Computed values

We ran PBEsol on HgBe3S2Se2 [Pmm2] (-1.6% biaxial strain in the (001) plane) and found that its volume per atom is 17.6 Å3/atom. We ran PBEsol on Ti3MoW2Ge2Si [Amm2] and found that its volume per atom is 15.1 Å3/atom. When MgMnCo2 [P4/mmm] is calculated with HSE06 (remark: doubtful: it relaxed to a cell whose proportions differ from the given one's by over 8%), the volume per atom is 15.4 Å3/atom. When Mo3Cu [Cmmm] is calculated with r²SCAN, the volume per atom is 14.8 Å3/atom. When La2HfZrGe2 [Immm, No. 71] is calculated with HSE06, the volume per atom is 25.5 Å3/atom. When ordered Mg0.5Hg0.5O [Pmmn, No. 59] is calculated with r²SCAN, the volume per atom is 12.4 Å3/atom. Experimentally, Mn3Sn (P63/mmc) has a volume of 15.77 Å³/atom (diffraction). When hexagonal Mn3Sn is calculated with r²SCAN+rVV10, the volume per atom is 16.2 Å3/atom. When GaAlB2Sb4 [Pmm2, No. 25] ((001) plane strained biaxially by +2%) is calculated with PET-OMat-S (machine-learned potential), the volume per atom is 24.5 Å3/atom. We ran HISS on YPd5Te [P4/mmm, No. 123] and found that its volume per atom is 18.2 Å3/atom. When Ag2CuAl3 [Cmmm, No. 65] is calculated with mBEEF, the volume per atom is 15.1 Å3/atom. When KBaSeI [P4/mmm] is calculated with PBEsol, the volume per atom is 38.0 Å3/atom. In the lab, BaNbO3 (Pm-3m) shows a volume of 13.18 Å³/atom (diffraction). We ran LDA+SOC on cubic perovskite BaNbO3 [Pm-3m] and found that its volume per atom is 13.2 Å3/atom. When ScRh3B2 [P6/mmm] is calculated with PBEsol, the volume per atom is 12.4 Å3/atom. When TaRu4Al3 [P4/mmm] is calculated with SCAN, the volume per atom is 13.7 Å3/atom. When Cs5RbAu2Br4 [C2, No. 5] is calculated with PBEsol, the volume per atom is 45.1 Å3/atom. When PtNi5 [P-6m2, No. 187] ((0001) plane strained biaxially by -0.75%) is calculated with PET-OMat-S (machine-learned potential), the volume per atom is 11.8 Å3/atom. We ran r²SCAN on Ca2Pb3O8 [C2/m, No. 12] (at 10 gigapascals) and found that its volume per atom is 14.0 Å3/atom. We ran LDA on Zr3ZnC [Pm-3m] and found that its volume per atom is 17.4 Å3/atom. We ran vdW-DF2 on RhCu2In [I-4m2, No. 119] and found that its volume per atom is 16.2 Å3/atom. We ran PET-OMAD-S (machine-learned potential) on CrWN2 [Pmm2, No. 25] and found that its volume per atom is 9.0 Å3/atom. We ran GFN1-xTB (tight binding) on Ge2C3 [Imma, No. 74] and found that its volume per atom is 12.0 Å3/atom. We ran PBEsol on In6BiSbTe4 [C2/m] and found that its volume per atom is 28.9 Å3/atom. We ran r²SCAN on RbMgSb [P4/nmm] (at 0.5 GPa) and found that its volume per atom is 33.4 Å3/atom. When Ti4Ru3Cu [Pmmm, No. 47] is calculated with PET-OMat-S (machine-learned potential), the volume per atom is 14.6 Å3/atom.